- CdTe (cadmium(II) telluride): r²SCAN+D3(BJ) polycrystalline Poisson's ratio ν (Hill average) 0.352, longitudinal wave velocity of the polycrystalline aggregate 3.255 km s⁻¹, vt (polycrystal) 1.557 km s⁻¹, θD from elastic constants 159.9 K; vs experiment: Poisson's ratio = 0.4, longitudinal speed of sound = 3.4 km/s (zincblende, 300 K), transverse speed of sound = 1.7 km/s (zincblende, 300 K), Debye temperature = 161 K (calorimetric, low-temperature heat capacity)
- SnGeSi₂O₈ in No. 71: PBEsol (remark: doubtful: two programs disagree under PBEsol) polycrystalline Poisson's ratio ν (Hill average) 0.262, longitudinal wave velocity of the polycrystalline aggregate 8.826 km s⁻¹
- rock-salt HfN in Fm-3m: r2SCAN polycrystalline Poisson's ratio ν (Hill average) 0.253, longitudinal wave velocity of the polycrystalline aggregate 6.062 km s⁻¹, vt (polycrystal) 3.484 km s⁻¹, θD from elastic constants 509.2 K; vs experiment: Poisson's ratio = 0.28 (sound velocity), Debye temperature = 291 K (NaCl type, 298 K, diffraction, X-ray Debye-Waller factors)
- SnZn₄SiO₈ in No. 216: MACE-MPA-0+D3(BJ) (machine-learned potential) polycrystalline Poisson's ratio ν (Hill average) 0.373, longitudinal wave velocity of the polycrystalline aggregate 6.293 km s⁻¹, vt (polycrystal) 2.836 km s⁻¹, θD from elastic constants 429.2 K
- bcc magnesium metal: r²SCAN+D3(BJ) polycrystalline Poisson's ratio ν (Hill average) 0.354; vs experiment: Mg (P63/mmc): Poisson's ratio = 0.291
- CuIrBeLi in No. 216: PBEsol polycrystalline Poisson's ratio ν (Hill average) 0.305, longitudinal wave velocity of the polycrystalline aggregate 4.866 km s⁻¹, vt (polycrystal) 2.579 km s⁻¹, θD from elastic constants 389.9 K
- rock-salt ZrN in Fm-3m: r2SCAN polycrystalline Poisson's ratio ν (Hill average) 0.252, longitudinal wave velocity of the polycrystalline aggregate 8.096 km s⁻¹, vt (polycrystal) 4.665 km s⁻¹, θD from elastic constants 672.3 K; vs experiment: Poisson's ratio = 0.25, Debye temperature = 515 K (B1, calorimetric, computed per mole of metal atoms, not per mole of all atoms, low-temperature specific heat)
- SnCa3Hf4O12 in Im-3: SevenNet-l3i5 (machine-learned potential) polycrystalline Poisson's ratio ν (Hill average) 0.286, longitudinal wave velocity of the polycrystalline aggregate 6.242 km s⁻¹, vt (polycrystal) 3.416 km s⁻¹, θD from elastic constants 478.4 K
- Ge (germanium): PBEsol polycrystalline Poisson's ratio ν (Hill average) 0.219, longitudinal wave velocity of the polycrystalline aggregate 4.996 km s⁻¹, vt (polycrystal) 2.997 km s⁻¹, θD from elastic constants 347.1 K; vs experiment: Poisson's ratio = 0.28, longitudinal speed of sound = 5.18 km/s (293 K), transverse speed of sound = 3.2 km/s (cubic), Debye temperature = 370 K (diamond structure, approximate value)
- Ni₃Pd in No. 47: PBEsol polycrystalline Poisson's ratio ν (Hill average) 0.321, longitudinal wave velocity of the polycrystalline aggregate 5.724 km s⁻¹, vt (polycrystal) 2.937 km s⁻¹, θD from elastic constants 433.5 K
- ordered Si₀.₁₂₅Ge₀.₈₇₅ in No. 215: PBE (remark: doubtful) polycrystalline Poisson's ratio ν (Hill average) 0.179
- Ag in Fm-3m: PBEsol polycrystalline Poisson's ratio ν (Hill average) 0.365, longitudinal wave velocity of the polycrystalline aggregate 3.943 km s⁻¹, vt (polycrystal) 1.819 km s⁻¹, θD from elastic constants 239.0 K; vs experiment: Poisson's ratio = 0.367 (293 K, isotropic aggregate), longitudinal speed of sound = 3600 m/s (typical value), transverse speed of sound = 1.61 km/s (isotropic), Debye temperature = 225 K (bulk)
- cubic zinc(II) sulfide: BLYP polycrystalline Poisson's ratio ν (Hill average) 0.276, longitudinal wave velocity of the polycrystalline aggregate 4.643 km s⁻¹, vt (polycrystal) 2.583 km s⁻¹, θD from elastic constants 307.5 K; vs experiment: Poisson's ratio = 0.31 (sphalerite), longitudinal speed of sound = 5.38 km/s (sphalerite), transverse speed of sound = 2.78 km/s (from the shear modulus and density), Debye temperature = 315 K (cubic, 300 K)
- bcc caesium: PBE polycrystalline Poisson's ratio ν (Hill average) 0.333; vs experiment: Poisson's ratio = 0.295
- face-centered cubic strontium: r²SCAN+D3(BJ) polycrystalline Poisson's ratio ν (Hill average) 0.288, longitudinal wave velocity of the polycrystalline aggregate 2.813 km s⁻¹, vt (polycrystal) 1.536 km s⁻¹, θD from elastic constants 133.8 K; vs experiment: Poisson's ratio = 0.28 (fcc, polycrystal), longitudinal speed of sound = 2780 m/s (α (Cu type, fcc)), transverse speed of sound = 1520 m/s, Debye temperature = 147 K (compiled low-temperature limit)
- NaCl-type tin monoarsenide: PBE+D3(BJ) polycrystalline Poisson's ratio ν (Hill average) 0.265, longitudinal wave velocity of the polycrystalline aggregate 4.261 km s⁻¹, vt (polycrystal) 2.410 km s⁻¹, θD from elastic constants 277.2 K; vs experiment: Debye temperature = 204 K (single crystal, calorimetric, T^3 term of low-temperature specific heat)
- RbAsO₃ in No. 221: PBEsol polycrystalline Poisson's ratio ν (Hill average) 0.134, longitudinal wave velocity of the polycrystalline aggregate 6.783 km s⁻¹, vt (polycrystal) 4.409 km s⁻¹, θD from elastic constants 634.8 K
- bcc metallic lithium: LDA polycrystalline Poisson's ratio ν (Hill average) 0.375; vs experiment: Poisson's ratio = 0.346 (Voigt-Reuss-Hill average of measured elastic constants)
- Cu (copper): PBEsol polycrystalline Poisson's ratio ν (Hill average) 0.340, longitudinal wave velocity of the polycrystalline aggregate 5.121 km s⁻¹, vt (polycrystal) 2.520 km s⁻¹, θD from elastic constants 374.8 K; vs experiment: Poisson's ratio = 0.34 (fcc, 298 K), longitudinal speed of sound = 4.6 km/s (commercially pure copper M2), transverse speed of sound = 2.26 km/s (mean value), Debye temperature = 330 K (single crystal, from elastic constants, from literature single-crystal elastic constants)
- Mn (manganese metal) in No. 225: PBEsol polycrystalline Poisson's ratio ν (Hill average) 0.304, longitudinal wave velocity of the polycrystalline aggregate 7.514 km s⁻¹, vt (polycrystal) 3.986 km s⁻¹, θD from elastic constants 608.5 K; vs experiment: Mn (A12, I-43m): transverse speed of sound = 3280 m/s; Mn (I-43m): longitudinal speed of sound = 5.56 km/s (298 K), Debye temperature = 410 K (low-temperature value); Mn (α, complex cubic, I-43m): Poisson's ratio = 0.24
- ordered Al₀.₅Ga₀.₅P in No. 115: PBEsol (remark: doubtful) polycrystalline Poisson's ratio ν (Hill average) 0.260, longitudinal wave velocity of the polycrystalline aggregate 6.828 km s⁻¹
- GaLiSi in No. 216: PBEsol polycrystalline Poisson's ratio ν (Hill average) 0.215, longitudinal wave velocity of the polycrystalline aggregate 6.011 km s⁻¹, vt (polycrystal) 3.622 km s⁻¹, θD from elastic constants 465.7 K
- Li6CdCl8 in Fm-3m: PBE polycrystalline Poisson's ratio ν (Hill average) 0.263, longitudinal wave velocity of the polycrystalline aggregate 4.389 km s⁻¹, vt (polycrystal) 2.489 km s⁻¹, θD from elastic constants 308.6 K
- Ru2CoNi in Pmmm: PBEsol polycrystalline Poisson's ratio ν (Hill average) 0.279, longitudinal wave velocity of the polycrystalline aggregate 6.638 km s⁻¹, vt (polycrystal) 3.676 km s⁻¹, θD from elastic constants 534.9 K